BAlSb2 (space group P3m1) by DFT (PBEsol) (remark: without LO-TO splitting) => top zone-centre optical mode 540 cm^-1
ordered SrHf$_{0.5}$Zr$_{0.5}$O$_3$ (space group P4/m) by MACE-MPA-0 (machine-learned potential) (remark: without LO-TO splitting) => top zone-centre optical mode 746 cm^-1
wurtzite InN (space group P63mc), +2% biaxial strain in the (10-10) plane by DFT (PBEsol) (remark: without LO-TO splitting) => top zone-centre optical mode 543 cm^-1; vs experiment: InN (F-43m): highest zone-centre phonon 457 cm⁻¹ (film, Raman scattering)
ordered Mg$_{0.25}$Zn$_{0.75}$S$_{0.5}$Se$_{0.5}$ (space group P3m1), -1.5% uniaxial strain along [0001] by MACE-MPA-0 (machine-learned potential) (remark: without LO-TO splitting) => top zone-centre optical mode 352 cm^-1
rock-salt YSb, on the lattice of YBi by DFT-LDA (remark: without LO-TO splitting) => top zone-centre optical mode 155 cm^-1
InKSe$_2$ (space group I$\bar{4}$2d) by MACE-MPA-0 (machine-learned potential) (remark: without LO-TO splitting) => top zone-centre optical mode 206 cm^-1
PbCdS$_2$ (space group P$\bar{4}$m2) by DFT (PBE) (remark: without LO-TO splitting) => top zone-centre optical mode 249 cm^-1
ordered Ge$_{0.125}$Si$_{0.875}$ (space group Pm), +3% shear strain between [010] and [100] by Tersoff (force field) (remark: without LO-TO splitting) => top zone-centre optical mode 533 cm^-1
ordered Sn$_{0.5}$Ge$_{0.25}$Si$_{0.25}$ (space group P$\bar{4}$m2), at 6 GPa by GFN1-xTB (tight binding) (remark: without LO-TO splitting) => top zone-centre optical mode 387 cm^-1
tetragonal LaC$_2$ by MACE-MPA-0 (machine-learned potential) (remark: without LO-TO splitting) => top zone-centre optical mode 1669 cm^-1
wolframite-type GaTaO4 (space group P2/c) by DFT (PBEsol) (remark: without LO-TO splitting) => top zone-centre optical mode 823 cm^-1
NbTaTiC$_3$ (space group Pm) by SevenNet-l3i5 (machine-learned potential) (remark: without LO-TO splitting) => top zone-centre optical mode 681 cm^-1